First-principles data

[BEEF-vdW] WIr2Ga (P4/mmm): N(E) within ~0.2 eV of E_F = 0.387 states/eV per atom, mean carrier speed at the Fermi energy = 6.504 10⁵ m/s
[BEEF-vdW] tetragonal BaTeSe2 (P4mm), biaxially strained by +1% in the (001) plane: energy relative to the unstrained structure = 2.388 meV/atom, mean biaxial stress (tension positive) = 1.158 GPa
[r2SCAN+D3(BJ)] BeMg3SeTe2S (Cm): electron band mass = 0.31 m_0
[HSE03] tetragonal BaPb2SrO4 (barium lead strontium oxide) (P4/mmm): computed bandgap = 0.79 eV
[DFT (r2SCAN)] monoclinic intermetallic BaSr3Ga4In4 (Pm): density ρ = 5.762 g cm⁻³, average nearest-neighbor distance = 2.959 angstrom, unit-cell parameter a = 8.090 angstrom, length of lattice vector b = 4.930 angstrom, length of lattice vector c = 8.226 angstrom, conventional unit cell angle β = 90.08 degrees
[SevenNet-l3i5 (machine-learned potential)] tetrataenite (NiFe), biaxially strained by +0.5% in the (110) plane: min. optical phonon freq. at Γ (imag. as negative) = 179.2 1/cm
[DFT-PBEsol] tetragonal intermetallic TiNbMoZn (P4mm): C13 = 116.9 GPa, C33 = 227.9 GPa, C44 = 44.60 GPa, Drude plasma energy ħω_p averaged over directions = 4.355 eV, basal-plane Drude plasma energy ħω_p = 4.430 eV, unscreened plasma frequency along c = 4.202 eV
[WC] tetragonal intermetallic MgNb2Ni3 (P4/mmm): N(E) within ~0.2 eV of E_F = 0.711 states/eV per atom
[HSE03] hexagonal intermetallic BaHfAu2Ga2 (P-6m2): N(E) within ~0.2 eV of E_F = 0.415 states/eV per atom
[DFT (r2SCAN)] trigonal Os3As2 (osmium arsenide) (P-3m1): min. optical phonon freq. at Γ (imag. as negative) = 79.59 1/cm
[hybrid DFT (HSE06)] trigonal Te (P3121), +3% shear deformation between [0001] and [1-100] (remark: without LO-TO splitting): highest phonon wavenumber at q = 0 (without LO–TO splitting) = 158 1/cm [experiment: unstrained Te (crystalline tellurium, P3121): highest zone-centre phonon 142 cm⁻¹ (Raman scattering)]
[DFT (r2SCAN)] cubic intermetallic Ba4Ag (Pm-3m): density ρ = 3.689 g cm⁻³, average nearest-neighbor distance = 3.607 angstrom, unit-cell parameter a = 6.663 angstrom, average distance from the Ag site to its 6 nearest neighbors = 3.331 angstrom
[DFT-PBEsol] HfPtSi (F-43m), at 7.5 GPa: V/N = 17.6 Å3/atom [experiment: HfPtSi (Pnma) at ambient pressure: volume 15.91 Å³/atom (diffraction)]
[MACE-MPA-0 (machine-learned potential)] tetragonal Mo4GaGe (molybdenum gallium germanide) (P4/mmm): compression modulus = 222 GPa
[DSH+SOC] tetragonal Ag5BrI4 (I4/mmm): computed bandgap = 2.30 eV
[MACE-MPA-0 (machine-learned potential)] monoclinic In3GaP2Sb2 (Cm): compression modulus = 50 GPa
[PET-OMat-S (machine-learned potential)] rhombohedral SrCaBr2 (strontium calcium bromide) (R-3m) (remark: without LO-TO splitting): highest phonon wavenumber at q = 0 (without LO–TO splitting) = 154 1/cm
[WC] trigonal Na2KAt3 (P-3m1): computed bandgap = 2.54 eV
[r2SCAN+D3(BJ)] orthorhombic LuScTe2BrCl (Pmm2), biaxially strained by +1.5% in the (001) plane: V/N = 31.8 Å3/atom
[hybrid DFT (HSE06)] monoclinic K3Rh3TeSe5 (Cm): V/N = 23.6 Å3/atom
[HISS] rhombohedral Zr2BiSb (zirconium bismuth antimonide) (R3m), under uniaxial strain of -1.5% in the [0001] direction: V/N = 25.2 Å3/atom
[DFT (r2SCAN)] tetragonal K2TlTaSe4 (potassium thallium tantalum selenide) (I-42m), in the unit cell of Rb2TlTaSe4: min. optical phonon freq. at Γ (imag. as negative) = 32.61 1/cm, average ε_∞ = 4.546, orientationally averaged refractive index in the long-wavelength limit = 2.132, refractive index difference n_e − n_o = 0.348
[PET-OMAD-S (machine-learned potential)] BaCaPdGa (R3m): V/N = 32.0 Å3/atom
[DFT-PBEsol] tetragonal LaRu2GeP (I4mm), biaxially strained by +2% in the (001) plane (remark: without LO-TO splitting): highest phonon wavenumber at q = 0 (without LO–TO splitting) = 343 1/cm